When Sb2FeGaO6 (space group R3) (-3% biaxial strain in the (0001) plane, other dimensions held) is calculated with DFT (PBEsol), the largest single-site spin moment (m_max) is 3.898 μB, the E(ε) − E(0) is 22.49 meV per atom and the avg. in-plane stress (+ = tension) is -10.03 GPa.
When CuCrTaO4 (space group P4122) is calculated with PBE+U, the largest single-site spin moment (m_max) is 3.750 μB.
When CdMnSe2 (space group Cm, No. 8) (under uniaxial strain of +1.5% in the [001] direction) is calculated with PBE0, the largest single-site spin moment (m_max) is 4.333 μB.
We ran r2SCAN meta-GGA on KMnBi (space group P4/nmm, No. 129) and found that its largest single-site spin moment (m_max) is 4.274 μB. When it is measured, the ordered moment is 4.5 μB (powder, for Mn, 8.5 K, neutron diffraction).
We ran vdW-DF-cx on Na4CuPdF8 (space group P-1) and found that its largest single-site spin moment (m_max) is 0.675 μB.
We ran DFT-LDA on monoclinic Li2MnO3 (-1.5% biaxial strain parallel to (001)) and found that its largest single-site spin moment (m_max) is 2.501 μB, its E(ε) − E(0) is 4.136 meV per atom and its avg. in-plane stress (+ = tension) is -5.221 GPa. In experiments on unstrained Li2MnO3 (C2/m), the ordered moment is 2.296 μB (single crystal, for Mn, 10 K, single-crystal neutron diffraction).
When LiFeF3 (space group Cmc2_1, No. 36) (+1.2% biaxial strain parallel to (001)) is calculated with DFT-LDA, the largest single-site spin moment (m_max) is 3.549 μB, the E(ε) − E(0) is 0.888 meV per atom and the avg. in-plane stress (+ = tension) is 1.781 GPa.
We ran PBEsol+U on LiCrS2 (space group P-3m1) (remark: not the ground state) and found that its largest single-site spin moment (m_max) is 2.864 μB. Measurements on it find an ordered moment of 2.26 μB (for Cr, by neutron scattering).
When H4CoO2Cl2 (space group C2/m) is calculated with DFT (PBE), the largest single-site spin moment (m_max) is 2.609 μB. As measured, it has an ordered moment of 3.3 μB (for Co).
We ran DFT (PBEsol) on KMnH3 (space group Pm-3m, No. 221) (spin-polarized, FM) and found that its largest single-site spin moment (m_max) is 3.144 μB.
When Sr4Cr6TeO16 (space group C2) is calculated with r2SCAN meta-GGA, the largest single-site spin moment (m_max) is 2.750 μB.
We ran PBE+U on Ru2Cr4O11 (space group C2/m, No. 12) and found that its largest single-site spin moment (m_max) is 2.850 μB.
We ran r2SCAN meta-GGA on EuMg2Sb2 (space group P-3m1, No. 164) (at 6 gigapascals) and found that its largest single-site spin moment (m_max) is 6.857 μB.
When double perovskite LiLa2RuO6 (+1.5% biaxial strain parallel to (100)) is calculated with HSE06@PBE (remark: not the ground state), the largest single-site spin moment (m_max) is 1.928 μB. When unstrained LiLa2RuO6 (P21/c) is measured, the ordered moment is 2.2 μB (for Ru, give or take 0.2, by neutron diffraction).
When Sr5Co2V3O14 (space group P-3m1, No. 164) is calculated with r2SCAN meta-GGA, the largest single-site spin moment (m_max) is 2.470 μB.
When LiMnPO4 (lithium manganese(II) phosphate) (space group I-4, No. 82) is calculated with DFT (PBE), the largest single-site spin moment (m_max) is 4.551 μB and the ΔE relative to Pnma is 33.17 meV per atom. In the lab, LiMnPO4 (olivine, Pnma) shows an ordered moment of 4.29 μB (for Mn).